First-principles data

DFT-PBEsol gives Cs2Na3LiBiAs (space group Pm) (remark: doubtful: the gap is so narrow that the bands may be crossed or inverted) a calculated smallest valence-to-conduction band gap at the same k-point of 0.129 eV.

r²SCANh gives CsAlBiH (space group P3m1) a calculated band gap of 1.38 eV.

DFT (r2SCAN) gives MgLa2TiO6 (space group C2/m) (+1.2% uniaxial strain along [001]) a maximum distance from Ti to its first-shell neighbors of 1.960 Å and an avg. transverse strain ε_T of -0.335 %.

PET-MAD-S 1.6 (machine-learned potential) gives Sr2TeH2 (space group I4/mmm) a bulk modulus K of 37 GPa.

hybrid DFT (HSE06) gives Na2PbCdCl6 (space group R3) (+1.5% uniaxial strain along [1-100]) a calculated smallest valence-to-conduction band gap at the same k-point of 4.800 eV.

TASK gives Cs2SrZnBi2 (space group P-4m2) a calculated smallest valence-to-conduction band gap at the same k-point of 1.199 eV.

DFT (r2SCAN) predicts that LaNi2PN (space group Cmcm) has a ΔH_f of -0.94 eV per atom.

DFT (LDA) predicts that Hg2SeTe (space group P3m1) (+2.25% uniaxial strain along [1-100]) has a calculated band gap of 0.00 eV.

PET-OMat-S (machine-learned potential) predicts that CuAl (space group Pm-3m) (+0.8% biaxial strain in the (001) plane) has a wavenumber of the lowest-lying optical phonon at the Brillouin zone centre (negative if imaginary) of 244.8 cm^-1.

DFT-PBEsol predicts that Sn3As4 (space group P-43m) has a mean atomic volume of 27.0 Å³/atom.

TASK predicts that Al2ZnSnN4 (space group Pm) has a hole conductivity effective mass (directional harmonic mean) of 0.678 mₑ.

mTASK predicts that Be2SSe (space group I-42d) (at 5 GPa) has a calculated band gap of 4.27 eV.

DFT (r2SCAN) gives CsSrH2F (space group P4/mmm) (+1% biaxial strain in the (001) plane) a mean atomic volume of 22.8 Å³/atom.

HSEsol gives YO2 (space group P-1) a mean atomic volume of 13.0 Å³/atom. Measurements on YO2 (P21/c) find a volume of 17.16 Å³/atom (diffraction).

r²SCAN+D3(BJ) gives LuZrSbO6 (space group P312) a calculated smallest valence-to-conduction band gap at the same k-point of 3.836 eV.

HLE17 gives NaLiBe2As2 (space group P-3m1) a calculated smallest valence-to-conduction band gap at the same k-point of 2.538 eV.

r²SCAN+D3(BJ) predicts that wurtzite ZnTe (space group P63mc) (+4.5% uniaxial strain along [0001], other dimensions held) has a strain-induced change in total energy of 16.22 meV per atom and a uniaxial stress σ (positive in tension) of 4.309 GPa.

WC predicts that MgCd2HgSe4 (space group Amm2) (remark: doubtful: it includes the strain energy of another functional's geometry) has a ΔH_f of -0.64 eV per atom.

hybrid DFT (HSE06) gives Ti3Hf (space group Amm2) (remark: doubtful: it includes the strain energy of another functional's geometry) a ΔH_f of 0.06 eV per atom.

GW (G0W0@r²SCAN) predicts that TiIrMgAl (space group F-43m) has a calculated smallest valence-to-conduction band gap at the same k-point of 1.624 eV.

PET-OMAD-S (machine-learned potential) gives V3NbN4 (space group I4/mmm) a ΔH_f of -1.15 eV per atom.

AM05 gives Pd5In (space group P-62m) (on the lattice of Ag5In) a mean density of states in a window of roughly ±0.2 eV centred on E_F of 0.949 states/eV per atom.

hybrid DFT (HSE06) gives RaS2 (space group C2/c) (+1.6% biaxial strain in the (001) plane, other dimensions held) an average nearest-neighbor distance of 2.502 Å, a shortest bond length from S to its first coordination sphere of 2.110 Å and a maximum distance from S to its first-shell neighbors of 2.110 Å.

DFT (LDA) gives LiAs3 (space group C2/m) a mean atomic volume of 18.3 Å³/atom.

rev-vdW-DF2 gives Ba2ScO3 (space group Immm) (+0.75% uniaxial strain along [001]) a mean atomic volume of 18.9 Å³/atom.

hybrid DFT (HSE06) predicts that wurtzite cadmium telluride (+1% uniaxial strain along [0001]) has a wavenumber of the lowest-lying optical phonon at the Brillouin zone centre (negative if imaginary) of 31.05 cm^-1.

DFT (r2SCAN) gives NbCo2 (space group Fd-3m) a mean atomic volume of 12.4 Å³/atom. As measured, it has a volume of 12.95 Å³/atom (diffraction).

MACE-MPA-0 (machine-learned potential) gives LiAuMoSe4 (space group I-4) (remark: without LO-TO splitting) a highest Γ-point phonon frequency of 307 cm^-1.

DFT (r2SCAN) gives Ba2PdH4 (space group I4/mmm) a ΔH_f of -0.62 eV per atom.

DFT-PBEsol gives LiBa2AgSb2 (space group P-6m2) (remark: doubtful) an average ε_∞ of 13.58 and a zero-frequency electronic refractive index (directional average) of 3.686.

rMS-RPBEl predicts that LaZn2GaAl (space group Imm2) has a mean density of states in a window of roughly ±0.2 eV centred on E_F of 0.285 states/eV per atom.

PET-MAD-S 1.6 (machine-learned potential) predicts that ZrCuAl2 (space group P4/mmm) has a C44 of 90.36 GPa, a ν (Hill average) of 0.228, an aggregate compressional wave velocity V_P of 6.088 km/s, a shear sound speed (polycrystalline) of 3.616 km/s and an elastic Debye temperature θ_D of 472.6 K.